RuHfN2 in Pmma by PET-OMAD-S (machine-learned potential) => E_form -0.70 eV/atom
Cd3ZnBe2Te6 in P1 by HSE06 hybrid DFT => E_form -0.54 eV/atom
CaTiO3 in R-3 by MS-B86bl => E_form -3.04 eV/atom [measured: CaTiO3 (Pnma): formation enthalpy = -1660.6 kJ/mol (298 K)]
Al3In2AsSb4 in R3m by DFT-LDA (remark: doubtful: it includes the strain energy of another functional's geometry) => E_form -0.12 eV/atom
TiS2 in Pca21 by AM05 => E_form -1.09 eV/atom [measured: TiS2 (P-3m1): formation enthalpy = -407 kJ/mol (powder, thermochemical tables of Kubaschewski et al.)]
Ni2ZrLaGe2 in P-3m1 by MACE-MPA-0 (machine-learned potential) => E_form -0.77 eV/atom
GaPt2Sc in P63/mmc by r2SCAN meta-GGA => E_form -1.12 eV/atom
Zn4Au4InMgBa2 in C2/m by r2SCAN meta-GGA => E_form -0.51 eV/atom
FeLa2NaO6 in R-3 by r2SCAN meta-GGA => E_form -2.67 eV/atom
InAu3 in Pmm2 by r2SCAN+rVV10+SOC => E_form -0.11 eV/atom
B4As3P in Cm by PET-OMAD-S (machine-learned potential) => E_form -0.10 eV/atom
Zn3HgSn8 in Pm-3m by vdW-DF3-opt1 => E_form 0.09 eV/atom